D03 Fe3Ga (Fm-3m) | r2SCAN | lowest optical phonon frequency at Γ (imaginary shown as negative): 181.4 cm⁻¹
double perovskite LiSr$_2$ReO$_6$ (Fm$\bar{3}$m) | r2SCAN | bulk modulus: 105 GPa
LuH$_3$O$_3$ (P6$_3$), ε$_{biax}$ = +3% in the (11$\bar{2}$0) plane | PBE | electron band mass: 0.45 m0
TaNbO$_5$ (Pmm2), ε$_{biax}$ = +2% in the (001) plane | SevenNet-l3i5+D3(BJ) (machine-learned potential) | V/N: 13 A^3/atom
BaVGe$_3$O$_9$ (P$\bar{6}$c2) | r2SCAN | maximum local spin moment: 0.980 Bohr magnetons
In$_2$GaP$_2$As (P$\bar{3}$m1) | LDA | V/N: 19 A^3/atom
cubic perovskite SrNbO$_3$ | r2SCAN | V/N: 13 A^3/atom [lab value: SrNbO3 (Pnma): volume 13.07 Å³/atom (diffraction)]
ordered AlSe$_{0.5}$S$_{0.5}$, two-dimensional crystal | PBEsol+D3(BJ)-ATM+SOC (remark: without LO-TO splitting) | top zone-centre optical mode: 483 cm⁻¹